Simulation summary

- W2Se3Te [P3m1]: HSE06@PBE calculated smallest direct gap 1.694 eV
- Sr2GaSbO6 [P4/mmm, #123], constrained to the Ba2GaSbO6 lattice: HSE calculated smallest direct gap 1.935 eV
- ordered Ta0.5Nb0.5N [Imm2, #44]: LDA calculated smallest direct gap 0.576 eV
- ordered W0.5Mo0.5S0.5Se1.5 [Cm, #8], -2.4% biaxial strain parallel to (100): HSE calculated smallest direct gap 1.567 eV
- wurtzite CdSe [P63mc], +1.2% biaxial strain in the (0001) plane: LDA (VWN) calculated smallest direct gap 0.225 eV [measured: unstrained CdSe (P63mc): band gap = 1.7 eV (300 K)]
- cubic perovskite BaTiO3: HSE03 calculated smallest direct gap 2.978 eV [measured: band gap = 3.41 eV (thermal gap from high-temperature equilibrium conductivity (above 600 C), conductivity minimum vs PO2)]
- SnSi3O8 [Cmmm], on the lattice of GeSi3O8: revTPSS calculated smallest direct gap 4.279 eV
- LaLuO3 [P3m1]: HSE06@PBE calculated smallest direct gap 6.504 eV [measured: LaLuO3 (Pnma): optical gap = 5.6 eV (at an unstated temperature, on a single crystal)]
- AsBiSe2Te [R3m, #160]: optB88-vdW calculated smallest direct gap 0.610 eV
- 3C-SiC [F-43m, #216], under 12 GPa: HSE06@PBE calculated smallest direct gap 5.838 eV [measured: SiC (3C, F-43m) at ambient pressure: smallest direct gap = 6.0 eV (298 K)]
- t-HfO2, -1% uniaxial strain parallel to [001]: HSE06@PBE calculated smallest direct gap 6.486 eV [measured: unstrained HfO2 (monoclinic, P21/c): smallest direct gap = 5.61 eV (powder, 300 K, diffuse reflectance)]
- ordered Si0.5Ge0.5 [Pmma, #51], +1.8% shear deformation between [010] and [100]: GW (G₀W₀@PBE) calculated smallest direct gap 1.009 eV
- tetragonal SiS2 [I-42d]: r2SCAN0 calculated smallest direct gap 4.811 eV
- LiGaS2 [P3m1]: GGA-PBEsol (remark: doubtful) calculated smallest direct gap 0.671 eV [measured: LiGaS2 (Pna21): band gap = 4.15 eV]
- Cs2PNO6 [Pm, #6], +1% biaxial strain parallel to (100): WC calculated smallest direct gap 2.969 eV
- ordered AlAs0.5Sb0.5 [R3m, #160], under uniaxial strain of +2% in the [11-20] direction, other dimensions fixed: PBE0 calculated smallest direct gap 1.589 eV
- PbB2GeO6 [R-3], on the lattice of PbB2SnO6: GGA-PBEsol calculated smallest direct gap 3.785 eV
- InGa2P3 [P3m1, #156], under uniaxial strain of -3% in the [0001] direction, other dimensions fixed: PW91 calculated smallest direct gap 1.059 eV
- NaNbO3 [R3m, #160]: HSE06@PBE calculated smallest direct gap 5.084 eV [measured: NaNbO3 (Pbcm): smallest direct gap = 4.45 eV (295 K, spectroscopic ellipsometry)]
- Sc3In3AlN7 [Cm, #8]: HSE calculated smallest direct gap 2.469 eV
- ordered Sn0.1Si0.4Ge0.5 [I-4m2, #119], under uniaxial strain of +1% in the [110] direction, other dimensions fixed: GGA-PBEsol (remark: doubtful: the gap is so narrow that the bands may be crossed or inverted) calculated smallest direct gap 0.112 eV
- Ti2N2O [Cmc21], +2% uniaxial strain along [100]: LDA+U calculated smallest direct gap 2.234 eV
- ordered Sc0.5Ga0.25Al0.25N [P3m1, #156], -2% biaxial strain parallel to (0001): GGA-PBEsol calculated smallest direct gap 2.964 eV
- ordered In0.5Ga1.5O3 [Cm, #8]: RPBE calculated smallest direct gap 2.092 eV [measured: In0.5Ga1.5O3 (alloy, monoclinic beta-Ga2O3 type (dominant), C2/m): band gap = 4.55 eV (film)]